Simulation summary

| Crystal | Symmetry | Functional | Remark | Energy of formation [eV per atom] | measured |
|---|---|---|---|---|---|
| orthorhombic BiInNi2 | No. 71 | DFT (PBE) | - | 0.17 | - |
| tetragonal Cu2SiO4 | No. 141 | SevenNet-l3i5 (machine-learned potential) | - | -1.40 | - |
| A15 PdV3 | - | PET-MAD-S 1.6 (machine-learned potential) | - | -0.13 | - |
| orthorhombic InMgP2C2 | No. 25 | DFT-LDA | - | 0.36 | - |
| KTaO2S | P4mm | LAK | doubtful: it includes the strain energy of another functional's geometry | -2.46 | - |
| orthorhombic Ir3VZr2Si3 | No. 38 | RPBE | doubtful: it includes the strain energy of another functional's geometry | -0.92 | - |
| hexagonal AlNiLa | No. 189 | PET-OMat-S (machine-learned potential) | - | -0.51 | - |
| WReTe4 | P-6m2 | DFT-LDA | doubtful: it includes the strain energy of another functional's geometry | 0.13 | - |
| tetragonal HfAl2BaO6 | No. 123 | DFT-LDA | doubtful: it includes the strain energy of another functional's geometry | -3.24 | - |
| monoclinic FeCo | No. 12 | DFT (PBE) | - | -0.02 | - |
| hexagonal Zn3PAs | No. 187 | PBE+D3 | - | -0.13 | - |
| scheelite-type ReAgO4 | - | DFT (PBEsol) | - | -1.34 | formation enthalpy = -736.4 kJ/mol |
| orthorhombic Mo3WS8 | No. 25 | rev-vdW-DF2 | - | -1.02 | - |
| trigonal Mg4S3Te | No. 156 | MACE-MPA-0 (machine-learned potential) | - | -1.25 | - |
| monoclinic Al3CuCo2 | No. 12 | r2SCAN meta-GGA | doubtful: it includes the strain energy of another functional's geometry | -0.16 | - |
| orthorhombic TiZrPb2O6 | No. 38 | r2SCAN meta-GGA | - | -2.68 | - |
| Ga2NP | P-6m2 | PBE+D3(BJ) | - | 0.36 | - |
| Zn2Ta2O7 | Fd-3m | RPBE | doubtful: it includes the strain energy of another functional's geometry | -2.13 | - |
| rock-salt MgSe | No. 225 | DFT (PBEsol) | - | -1.26 | formation enthalpy = -293 kJ/mol, or -1.52 eV/atom (powder, tabulated experimental enthalpy) |
| rhombohedral CdCTe2 | No. 160 | rev-vdW-DF2 | - | 0.77 | - |
| cubic W4RbCsO12 | No. 216 | LAK | doubtful: it includes the strain energy of another functional's geometry | -2.38 | - |
| monoclinic SnVS4 | No. 12 | r2SCAN meta-GGA | doubtful: it includes the strain energy of another functional's geometry | -0.66 | - |
| orthorhombic Hf2SrBaO6 | No. 38 | vdW-DF-cx | - | -3.75 | - |
| Hf2S3Se | P3m1 | DFT-LDA | - | -1.75 | - |